First-principles data

| Crystal | Symmetry | System | Theory | Remark | Result | experiment |
|---|---|---|---|---|---|---|
| LiFeO3 | P1 | Mn at the Fe position (site 2 of 2), 1/6 substitution | r²SCAN | not the ground state | computed largest gap near EF 0.702 eV; computed HOMO-LUMO gap 0.702 eV | - |
| Bi2S3O12 | C2/c | Sb at the Bi position, 1/4 substitution | evGW0@PBEsol | - | computed largest gap near EF 6.663 eV; computed HOMO-LUMO gap 6.663 eV | - |
| rhombohedral ScCuO2 | - | - | HSE | - | computed largest gap near EF 3.607 eV; computed HOMO-LUMO gap 3.607 eV | optical gap 3.88 eV (3-layer polytype, powder, UV-vis absorption spectra) |
| In3GaSe4 | P3m1 | - | r²SCAN+rVV10 | - | computed largest gap near EF 0.749 eV; computed HOMO-LUMO gap 0.749 eV | - |
| SnSi11 | Pm | neutral Si self-interstitial, 24-site supercell | HSE | - | computed largest gap near EF 0.345 eV; computed HOMO-LUMO gap 0.000 eV | - |
| Pt5S4Se6 | P-3m1 | - | HISS | - | computed largest gap near EF 0.639 eV; computed HOMO-LUMO gap 0.639 eV | - |
| Cd2Zn2S3Se | Fmm2 | - | HSE | - | computed largest gap near EF 2.304 eV; computed HOMO-LUMO gap 2.304 eV | - |
| Ba2ZrSnO6 | I4/mmm | - | HSE | - | computed largest gap near EF 5.866 eV; computed HOMO-LUMO gap 5.866 eV | BaZr0.5Sn0.5O3 (alloy, Pm-3m): band gap 4.2 eV (UV-vis diffuse reflectance at room temperature) |
| YNbO4 | P2/c | - | HSE | - | computed largest gap near EF 5.055 eV; computed HOMO-LUMO gap 5.055 eV | YNbO4 (C2/c): optical gap 4.4 eV (luminescence excitation spectrum) |
| RbPt2Se3 | R-3m | Br at the Se position, 1/12 substitution | HSE | - | computed largest gap near EF 0.691 eV; computed HOMO-LUMO gap 0.000 eV | - |
| Ag2S2O7 | P-1 | Zn substituting for Ag (5-fold site), 1 in 8 | HSE | - | computed largest gap near EF 2.789 eV; computed HOMO-LUMO gap 0.000 eV | - |
| NaAl11N12 | P1 | close pair | GGA-PBEsol | doubtful: the cell isn't fully relaxed | computed largest gap near EF 3.033 eV; computed HOMO-LUMO gap 0.000 eV | - |
| In3Al4P6As | Cm | neutral P vacancy (site 1 of 6), 42-site supercell | HSE | - | computed largest gap near EF 1.503 eV; computed HOMO-LUMO gap 0.000 eV | - |
| InGaS2Se | Cm | As at the S position (next to 1 Ga and 2 In), 1/12 substitution | HSE | - | computed largest gap near EF 1.365 eV; computed HOMO-LUMO gap 0.000 eV | - |
| MgHg2Te3 | Imm2 | - | HSEsol | - | computed largest gap near EF 0.905 eV; computed HOMO-LUMO gap 0.905 eV | - |
| Mg5CrSi6O18 | Ima2 | far configuration | r²SCAN+rVV10 | - | computed largest gap near EF 1.289 eV; computed HOMO-LUMO gap 1.289 eV | - |
| In2AlN3 | Cm | Si at the Al position (site 1 of 2), 16.7% Si doping | mBJ | - | computed largest gap near EF 1.399 eV; computed HOMO-LUMO gap 0.000 eV | - |
| Mg2PN3 | Cmc21 | As at the P position, 12.5% As doping | HSE | - | computed largest gap near EF 4.921 eV; computed HOMO-LUMO gap 4.921 eV | undoped Mg2PN3 (Cmc21): band gap 5.0 eV (powder, diffuse reflectance) |
| KScO2 | P63/mmc | - | HSE | - | computed largest gap near EF 5.426 eV; computed HOMO-LUMO gap 5.426 eV | - |
| AgGaGeSe4 | I-4 | neutral Ga vacancy, 56-site supercell | DD-RSH-CAM | - | computed largest gap near EF 1.591 eV; computed HOMO-LUMO gap 1.591 eV; total spin magnetic moment of the cell 1 Bohr magnetons; highest spin magnetic moment among all atomic sites 0.303 Bohr magnetons | undoped Ag0.5Ga0.5Ge0.5Se2 (alloy, I-42d): band gap 1.86 eV |
| LiIO3 | P3 | - | r²SCAN+rVV10 | - | computed largest gap near EF 4.176 eV; computed HOMO-LUMO gap 4.176 eV | LiIO3 (P63): band gap 4.43 eV (experimental indirect gap at room temperature) |
| antiferrodistortive SrTiO3 | - | Mg at the Sr position, 1/8 substitution | HSE | - | computed largest gap near EF 3.608 eV; computed HOMO-LUMO gap 3.608 eV | undoped SrTiO3 (perovskite, I4/mcm): band gap 3.26 eV (single crystal, 3 K, optical absorption) |
| Bi3InSe6 | Cm | Si substituting for Bi (site 2 of 3), 1 in 9 | r²SCAN0 | - | computed largest gap near EF 1.315 eV; computed HOMO-LUMO gap 1.315 eV; total spin magnetic moment of the cell 1 Bohr magnetons; highest spin magnetic moment among all atomic sites 0.296 Bohr magnetons | Bi1.5In0.5Se3 (alloy, R-3m): band gap 0.6 eV (film, optical) |
| Mg2WO5 | Cmcm | N substituting for O (3-fold site), 1 in 30 | GGA-PBEsol | doubtful | computed largest gap near EF 1.133 eV | - |